Computed values

crystal, space group, system, method, remark, cell volume per atom [Å^3/atom], experiment
Ge5Si3, Cm, -1% uniaxial strain along [010], GFN1-xTB (tight binding), -, 23.3, -
TiZrBa2S6, P-3m1, -3.6% (11-20) biaxial strain, PET-OMat-S (machine-learned potential), -, 23.7, -
AlAg, R-3m, +1.6% axial strain in the [0001] direction, GGA-PBE, -, 17.1, -
WVSTe3, P3m1, -, rVV10, -, 24.3, -
ZrOHCl, Pmm2, +1.6% biaxial strain in the (001) plane, CHGNet 0.3.0 (machine-learned potential), doubtful: it relaxed to a cell whose proportions differ from the given one's by over 8%, 14.3, -
tungsten mononitride, P63/mmc, -, r²SCAN, -, 10.0, WN (P-6m2): volume 10.23 Å³/atom (diffraction)
CdSbAlS4, I-4, at 4.5 GPa, GGA-PBE, -, 22.9, -
ordered Al0.5Ga1.5O3, R3, -, GGA-PBEsol, -, 9.4, -
B2NP, R3m, +1% (0001) biaxial strain, SevenNet-0 (machine-learned potential), -, 8.9, -
SiIn, I-4m2, -, GGA-PBEsol, -, 20.6, -
TaNbC2, Imma, -, GGA-PBE, -, 11.2, -
WGeSi, Amm2, -, SevenNet-0 (machine-learned potential), -, 14.6, -
Ta3Re7, P3m1, -, SevenNet-0 (machine-learned potential), -, 16.1, -
ordered Sc0.5In0.5N, C2/m, +2% (001) biaxial strain, GGA-PBEsol, -, 12.2, -
Sn3STe2, P3m1, "P3m1 site ordering, fraction of unlike pairs = 33%", PET-OMAD-S (machine-learned potential), -, 28.3, -
TaWS2Se2, P3m1, +2.4% biaxial strain in the (0001) plane, PBE+D3(BJ), -, 20.1, -
GeTiO3, R-3, -2% (0001) biaxial strain, vdW-DF2, -, 14.9, -
In3Sn, C2/m, -, PET-OMAD-S (machine-learned potential), doubtful, 25.8, -
RuBiO3, R3c, -, GGA-PBE, -, 12.3, -
CuAgO, Cmme, -1% axial strain in the [001] direction, GGA-PBE, -, 16.0, -
Mo4S3Se4Te, Cm, -, GFN1-xTB (tight binding), doubtful: it relaxed to a cell whose proportions differ from the given one's by over 8%, 19.2, -
AlGaAg2O4, P-6m2, -, GGA-PBE, -, 12.0, -
AlGaInSb3, Imm2, -2% (100) biaxial strain, GGA-PBEsol, -, 29.9, -
NbTiN2, I41/amd, -, PET-OMAD-S (machine-learned potential), -, 9.9, -
Hg2Mg2Se3Te, P3m1, -, PET-MAD-S 1.6 (machine-learned potential), -, 29.7, -
ordered Sc0.5Al0.5N, R-3m, +1.2% (10-10) biaxial strain, GGA-PBE, -, 10.2, -
InAl, Cmmm, -, GGA-PBE, -, 22.2, -
SnPbCs2Br6, P4/mmm, +1.2% (110) biaxial strain, PET-OMat-S (machine-learned potential), -, 42.8, -
Fe2SeTe, P-3m1, -, PW91, -, 18.4, -
PbSi2N4, P21/m, -, PET-OMAD-S (machine-learned potential), -, 13.0, -
Nb4CN3, P3m1, "P3m1 site ordering, fraction of unlike pairs = 12%", PET-OMat-S (machine-learned potential), -, 11.3, -
ordered Sn0.4Ge0.6, Cm, -, GGA-PBEsol, -, 27.3, -